[PBEsol+SOC] Mn3N (P-6m2, hexagonal): density of states within about 0.2 eV of the Fermi energy = 0.675 states/eV per atom
[r2SCAN] Sc5Fe4Cu (P4/mmm): density of states within about 0.2 eV of the Fermi energy = 0.830 states/eV per atom, degree of spin polarisation around E_F = -46.73 %, largest on-site spin moment = 2.208 μ_B
[WC] PdPtNi6 (P-6m2, hexagonal), alternating spin-up and spin-down (0001) planes (remark: doubtful: the run may have ended in a false, metastable or unconverged electronic or spin state): density of states within about 0.2 eV of the Fermi energy = 3.004 states/eV per atom, largest on-site spin moment = 0.000 μ_B
[PBEsol+SOC] LiUFe4P4 (Cmmm, orthorhombic): density of states within about 0.2 eV of the Fermi energy = 0.780 states/eV per atom
[TM] HfPt (Pmma, orthorhombic): density of states within about 0.2 eV of the Fermi energy = 0.831 states/eV per atom, avg. Fermi velocity v_F = 4.462 10⁵ m/s
[PBEsol] Hf2Co2Ag (P4/mbm, tetragonal): density of states within about 0.2 eV of the Fermi energy = 0.836 states/eV per atom, polycrystalline shear modulus in the Voigt-Reuss-Hill approximation = 58.00 GPa, E_Hill = 155.5 GPa, elastic constant C11 = 224.5 GPa, elastic constant C12 = 121.2 GPa, elastic constant C13 = 141.0 GPa
[WC] Hf4MoWPb2 (P4/mmm), +3% biaxial strain in the (100) plane, other dimensions held: density of states within about 0.2 eV of the Fermi energy = 0.559 states/eV per atom
[WC] Pt4Al5Ge (Cmmm, orthorhombic), with the lattice vectors of Ru4Al5Ge: density of states within about 0.2 eV of the Fermi energy = 0.248 states/eV per atom
[PBEsol] Co3Sn2S2 (R-3m, rhombohedral), -1.5% biaxial (10-10) strain at constant perpendicular cell length: density of states within about 0.2 eV of the Fermi energy = 0.536 states/eV per atom, degree of spin polarisation around E_F = 19.72 %, largest on-site spin moment = 0.311 μ_B, energy relative to the unstrained structure = 6.821 meV/atom, ⟨σ_∥⟩ (tension positive) = -4.822 GPa; vs experimental value: unstrained Co3Sn2S2 (rhombohedral shandite-type, kagome Co layers, R-3m): ordered moment = 0.32 μB (single crystal, for Co, 2 K, bulk magnetization)
[PBEsol] CoRu2Pd3 (R32, rhombohedral): density of states within about 0.2 eV of the Fermi energy = 1.394 states/eV per atom, degree of spin polarisation around E_F = -17.85 %, largest on-site spin moment = 1.769 μ_B
[r2SCAN] Zr2IrNi3Si4 (P-4m2): density of states within about 0.2 eV of the Fermi energy = 0.352 states/eV per atom
[PBEsol] CoNi5Cu4 (P4/mmm, tetragonal), uniaxial [100] strain of -1.6% (remark: doubtful: the average over energy may be far from the value at the Fermi level itself, and can even change the other way): density of states within about 0.2 eV of the Fermi energy = 1.074 states/eV per atom
[r2SCAN] MnCo3Pt2Ni2 (P-4m2): density of states within about 0.2 eV of the Fermi energy = 0.576 states/eV per atom, degree of spin polarisation around E_F = -51.57 %, polycrystalline shear modulus in the Voigt-Reuss-Hill approximation = 87.05 GPa, E_Hill = 229.1 GPa, elastic constant C11 = 276.0 GPa, elastic constant C12 = 167.9 GPa
[rVV10] TaCo2 (Fd-3m, cubic): density of states within about 0.2 eV of the Fermi energy = 1.448 states/eV per atom, degree of spin polarisation around E_F = -20.31 %, largest on-site spin moment = 0.339 μ_B
[r2SCAN] Pb3Hg2Se2Te3 (Immm, orthorhombic): density of states within about 0.2 eV of the Fermi energy = 0.136 states/eV per atom
[TM] BaRh2O6 (P-31m, trigonal) (remark: doubtful: the average over energy may be far from the value at the Fermi level itself, and can even change the other way): density of states within about 0.2 eV of the Fermi energy = 0.548 states/eV per atom